Calculated properties

Crystal, Symmetry, Case, Method, Volume per atom [Å³/atom], measured
Tl3CuTe2, No. 31, -, r²SCAN+rVV10, 30.7, -
Ba6Pr2Ga4O15, No. 36, NSP calculation, DFT-r2SCAN, 15.8, -
Ca5(O2)4Cl2, No. 5, -, DFT-r2SCAN, 15.4, -
CsAsF4, P21, -, DFT-r2SCAN, 20.1, volume = 21.10 Å³/atom (diffraction)
CrWO4, No. 12, -, r²SCAN+rVV10, 10.4, -
Sr2Hf2Ta2O11, No. 14, -, DFT-HSE06, 12.7, -
Li2LaNi2, No. 139, -, r²SCAN+rVV10, 17.5, -
Ag6V2F9, No. 143, -, r²SCAN+rVV10, 13.6, -
ThSiO4, No. 88, -, DFT-r2SCAN, 12.1, ThSiO4 (I41/amd): volume = 13.39 Å³/atom (diffraction)
Li2Co2(SO4)3, No. 5, -, r²SCAN+U, 13.1, -
Ti2Co2Si, No. 71, -, DFT-r2SCAN, 13.1, -
Pb2InSbO6, R3, -, r²SCAN+rVV10, 13.6, -
CdRe2O8, P-3m1, -, r²SCANh, 18.2, -
Cs2Sb2O5, No. 129, -, DFT-r2SCAN, 23.3, -
NiPd, No. 141, -, DFT-PBE, 13.3, -
L12 FePd3, No. 221, -, DFT-PBE, 14.7, -